First-principles data

[hybrid DFT (HSE06)] half-Heusler HfPdSn: calculated direct band gap = 1.76 eV
[hybrid DFT (HSE06)] Li5PSe4Cl2 [Amm2]: calculated direct band gap = 2.54 eV
[hybrid DFT (HSE06)] SmBS₃ [Pna2₁] (remark: 4f levels left out): calculated direct band gap = 3.39 eV, calculated E_g (with SOC) = 3.28 eV
[hybrid DFT (HSE06)] Mg2Cd3Se5 [I-4m2]: calculated direct band gap = 2.25 eV
[hybrid DFT (HSE06)] Cu3TaSe3S [R3m]: calculated direct band gap = 3.18 eV, calculated E_g (with SOC) = 2.53 eV, density = 5.73 g/cm³, decomposition energy ΔE_d (compound minus competing phases) = -1 meV/atom
[hybrid DFT (HSE06)] Li2Ta4O11 [R-3c]: calculated direct band gap = 5.21 eV, calculated E_g (with SOC) = 4.91 eV, density = 7.46 g/cm³, decomposition energy ΔE_d (compound minus competing phases) = 23 meV/atom
[r2SCAN+D3] ZrOTe [P4/nmm]: calculated direct band gap = 1.12 eV
[hybrid DFT (HSE06)] CdBeS₂ [I4̄2d]: calculated direct band gap = 3.55 eV, calculated E_g (with SOC) = 3.54 eV, density = 4.06 g/cm³, decomposition energy ΔE_d (compound minus competing phases) = 45 meV/atom
[r2SCANh] ilmenite CdTiO₃: calculated direct band gap = 4.52 eV, calculated E_g (with SOC) = 4.41 eV, density = 5.90 g/cm³, decomposition energy ΔE_d (compound minus competing phases) = -27 meV/atom [experimental value: density = 5.8 g/cm³ (ilmenite); CdTiO3 (R-3): band gap = 3.98 eV (film, 125.07 nm, UV-Vis transmission)]
[hybrid DFT (HSE06)] La₂Sn₂O₇ pyrochlore: calculated direct band gap = 4.40 eV [experimental value: band gap = 4.3 eV (pyrochlore)]
[HSEsol] ZnBeTe₂ [I4̄2d]: calculated direct band gap = 2.69 eV, calculated E_g (with SOC) = 2.36 eV, density = 5.53 g/cm³, decomposition energy ΔE_d (compound minus competing phases) = 8 meV/atom
[r2SCAN+rVV10] MoTeSe [P3̄m1]: calculated direct band gap = 1.30 eV
[hybrid DFT (HSE06)] zinc-blende ZnPo: calculated direct band gap = 0.54 eV, calculated E_g (with SOC) = 0.00 eV
[hybrid DFT (HSE06)] PbNb₈O₁₄ [Pbam]: calculated direct band gap = 0.85 eV
[hybrid DFT (HSE06)] Sr₂Ge₃O₈ [C2/m]: calculated direct band gap = 5.06 eV
[hybrid DFT (HSE06)] Tm2MgTiO6 [P21/c] (remark: 4f levels left out): calculated direct band gap = 5.16 eV, calculated E_g (with SOC) = 4.99 eV
[HSEsol] Ba5Bi2O2 [Cc]: calculated direct band gap = 1.34 eV, density = 6.02 g/cm³, decomposition energy ΔE_d (compound minus competing phases) = 24 meV/atom
[hybrid DFT (HSE06)] LiAsTeO6 [P-31c]: calculated direct band gap = 4.96 eV
[HSEsol] Bi₂Sn₃Te₆ [R3̄m]: calculated direct band gap = 0.47 eV, density = 7.19 g/cm³, decomposition energy ΔE_d (compound minus competing phases) = 0 meV/atom
[hybrid DFT (HSE06)] Rb₂CrO₃ [Cmce]: calculated direct band gap = 3.30 eV
[B3LYP] MgBeSn₂P₄ [I4̄]: calculated direct band gap = 2.17 eV, calculated E_g (with SOC) = 2.11 eV, density = 3.56 g/cm³, decomposition energy ΔE_d (compound minus competing phases) = 41 meV/atom
[hybrid DFT (HSE06)] Ca₄PdO₆ [R3̄c]: calculated direct band gap = 3.59 eV, calculated E_g (with SOC) = 3.59 eV
[hybrid DFT (HSE06)] B3 CaTe: calculated direct band gap = 3.97 eV
[hybrid DFT (HSE06)] Cu₂CdGeSe₂S₂ [C2]: calculated direct band gap = 1.20 eV, calculated E_g (with SOC) = 1.18 eV